Computed values

SSiZr in P4/nmm, #129 / r2SCANh / K_0 138 GPa [observed: bulk modulus = 141 GPa (tetragonal PbFCl-type, high-pressure synchrotron XRD)]
α-Li2O / AM05 / K_0 80 GPa [observed: bulk modulus = 75 GPa (antifluorite (alpha), powder XRD under pressure)]
zircon-type LuO4P / LAK / K_0 170 GPa [observed: bulk modulus = 184 GPa (powder, high-pressure X-ray diffraction)]
fluorite-type AuIn2 / RPBE / K_0 45 GPa
dolomite C2CaMgO6 in R-3, #148 / AM05, Reuss's bound, as under hydrostatic pressure / K_0 85 GPa [observed: bulk modulus = 94.8 GPa (Voigt-Reuss-Hill average of ultrasonic constants)]
B4C in Cm / PET-MAD, Reuss's bound at 300 K, on a structure that the potential relaxed and DFT didn't / K_0 214 GPa [observed: B4C (R-3m): bulk modulus = 255 GPa]
eta-carbide-type Ni2OTi4 / HSE06+D3 / K_0 207 GPa
spodumene (AlLiO6Si2) / DFT-HSE06 / K_0 144 GPa [observed: bulk modulus = 144 GPa (spodumene HT-C2/c)]